Calculated properties

Compound	Space group	Case	Theory	Remark	Result	lab value
orthorhombic CSi	Pmma, orthorhombic	-	DFT (PBEsol)	-	density ρ 3.123 g/cc; mean distance to the closest neighbouring atom 1.751 angstrom; lattice constant a 2.560 angstrom; lattice parameter b 3.395 angstrom; unit-cell edge length c 4.907 angstrom; mean C-site bond distance (CN = 4) 1.751 angstrom	CSi (mixed 4H and 6H, P63mc): density 3.21 g/cm³ (ceramic, sintered with 1.5 wt% C added, about 0.6 wt% O in powder)
Ga<sub>6</sub>S<sub>3</sub>Se<sub>2</sub>Te	-	2D sheet, +0.8% uniaxial strain along the shortest lattice vector	DFT (PBEsol)	doubtful	IP 6.04 eV	-
orthorhombic Br<sub>2</sub>Cl<sub>3</sub>Cs<sub>5</sub>	Cmmm, orthorhombic	uniaxially strained by +1% along [010]	DFT (PBEsol)	-	m<sub>e</sub>* 0.32 m₀	-
tetragonal Ce<sub>3</sub>O<sub>8</sub>Zr	P4/mmm, tetragonal	-	DFT (r2SCAN)	-	volume 12.8 Å^3/atom	-
orthorhombic GeO	Pmn2<sub>1</sub>, orthorhombic	-	rev-vdW-DF2	-	volume 16.1 Å^3/atom	-
rhombohedral Cl<sub>2</sub>Zn	R-3m, rhombohedral	at 1 gigapascals	WC	-	theoretical bandgap energy 4.07 eV	-
monoclinic GeO<sub>8</sub>Si<sub>3</sub>	C2/m, monoclinic	-0.75% isotropic strain within the (100) plane	rigid-ion Morse (force field)	-	E(ε) − E(0) 1.827 meV/atom; average in-plane stress (tensile positive) -4.577 GPa	-
tetragonal AsBaCaLuO<sub>6</sub>	P4<sub>2</sub>/mmc, tetragonal	+2% isotropic strain within the (001) plane	DFT (PBE)	-	average in-plane stress (tensile positive) 5.704 GPa	-
ε-InSe	P-6m2, hexagonal	-	PBE+D3(BJ)	-	lattice constant a 4.024 angstrom; unit-cell edge length c 16.56 angstrom; density ρ 5.543 g/cc; mean distance to the closest neighbouring atom 2.655 angstrom; d<sub>min</sub>(Se–first shell) 2.655 angstrom; d<sub>max</sub> from Se to its first coordination shell 2.656 angstrom	a = 4.005, c = 16.64 Å (X-ray diffraction); InSe (phase not stated): density 5.55 g/cm³
wurtzite ZnS	P63mc	-3.6% uniaxial strain along [11-20]	Stillinger-Weber (force field)	-	E(ε) − E(0) 7.670 meV/atom; uniaxial stress (tension positive) -4.166 GPa	-
InTe	-	2D sheet	DFT (LDA)	-	CBM depth below vacuum 3.96 eV	-
Zn3Al2SnO8	Cm	-	DFT (PBEsol)	-	enthalpy of formation -2.07 eV/atom	-
cubic Ni<sub>3</sub>Si	Pm-3m, cubic	-	DFT (r2SCAN)	-	wavenumber of the lowest-lying optical phonon at the Brillouin zone centre (negative if imaginary) 211.6 1/cm	-
monoclinic MoS<sub>4</sub>W	Cm, monoclinic	-3.6% equibiaxial strain in (100), other strain components zero	PBE+D3(BJ)	-	m<sub>h</sub>* (harmonic average over directions) 0.808 m₀; E(ε) − E(0) 46.14 meV/atom; average in-plane stress (tensile positive) -12.57 GPa	-
monoclinic Hf<sub>4</sub>SSe<sub>7</sub>	Cm, monoclinic	-	PBE+D3(BJ)	doubtful: the gap is so narrow that the bands may be inverted	m<sub>e</sub>* 0.43 m₀	-
monoclinic O<sub>4</sub>WZn	P2/c, monoclinic	-	CHGNet 0.3.0 (machine-learned potential)	-	volume 11.6 Å^3/atom	volume 11.03 Å³/atom (diffraction)
SnSi3CGe3	Cm	+1.5% biaxial strain in the (100) plane	PET-OMat-S (machine-learned potential)	-	volume 20.7 Å^3/atom	-
rhombohedral AgBrClNa	R3m, rhombohedral	+2% isotropic strain within the (0001) plane	HSE06@PBE	-	theoretical minimum direct energy gap 3.616 eV	-
monoclinic Al<sub>2</sub>GeN<sub>4</sub>Zn	Pm, monoclinic	-	DFT (PBE)	-	theoretical bandgap energy 1.57 eV	-
trigonal Ge<sub>3</sub>S<sub>2</sub>Te	P-3m1, trigonal	-	PET-MAD-S 1.6 (machine-learned potential)	-	volume 22.1 Å^3/atom	-
trigonal S<sub>4</sub>SnZr	P-3m1, trigonal	-	DFT (LDA)	doubtful: it includes the strain energy of another functional's geometry	enthalpy of formation -1.11 eV/atom	-
B2 FeV	-	-	DFT (PBE)	-	magnetic moment 0.37 Bohr magnetons per atom	saturation moment per atom 0.49 μB (CuZn type, 0 K, ordered state)
cubic BiKO<sub>6</sub>Ti<sub>2</sub>	Fm-3m, cubic	at 4 gigapascals	DFT (PBE)	doubtful	m<sub>h</sub>* (harmonic average over directions) 1.423 m₀	-
monoclinic CuZr	Cm, monoclinic	-	DFT (PBEsol)	-	lattice constant a 6.401 angstrom; lattice parameter b 8.159 angstrom; density ρ 7.607 g/cc; mean distance to the closest neighbouring atom 2.618 angstrom; interaxial angle β in the conventional cell 105.9 deg	CuZr (amorphous): density 7.3 g/cm³
orthorhombic Hf<sub>2</sub>O<sub>6</sub>SnSr	Pmm2, orthorhombic	-	DFT (PBEsol)	-	theoretical bandgap energy 2.78 eV	-
trigonal GaInP<sub>2</sub>	P3m1, trigonal	-	DFT (PBE)	-	volume 23.6 Å^3/atom	-
trigonal Al<sub>4</sub>SSe<sub>3</sub>	P3m1, trigonal	+1.6% isotropic strain within the (0001) plane	PBE+D3(BJ)	-	volume 24.3 Å^3/atom	-
MoSSe	P3m1	-	PBE+D3(BJ)	-	density ρ 6.210 g/cc; mean distance to the closest neighbouring atom 2.454 angstrom; lattice constant a 3.211 angstrom; unit-cell edge length c 24.79 angstrom; mean Mo-site bond distance (CN = 6) 2.464 angstrom	MoSSe (P3m1): a = 3.25 Å (film, 1 layer, 13 K, STM height profile)
tetragonal BaHf<sub>2</sub>O<sub>6</sub>Sn	P4/mmm, tetragonal	-	SevenNet-l3i5 (machine-learned potential)	-	compression modulus 161 GPa	-
rhombohedral FePt	R-3m, rhombohedral	-	r2SCAN+rVV10	-	magnetic moment 1.64 Bohr magnetons per atom	FePt (L1_0, P4/mmm): saturation moment per atom 1.7 μB (approximate value, magnetometry)
hexagonal Co<sub>7</sub>Ir	P-6m2, hexagonal	-1.5% isotropic strain within the (0001) plane	PET-OMat-S (machine-learned potential)	-	E(ε) − E(0) 7.077 meV/atom; average in-plane stress (tensile positive) -6.652 GPa	-
orthorhombic O<sub>5</sub>Ta<sub>2</sub>	Cmmm, orthorhombic	-	HSE06@PBE	-	theoretical minimum direct energy gap 4.578 eV	O5Ta2 (Amm2): band gap 4.0 eV (powder, diffuse reflectance)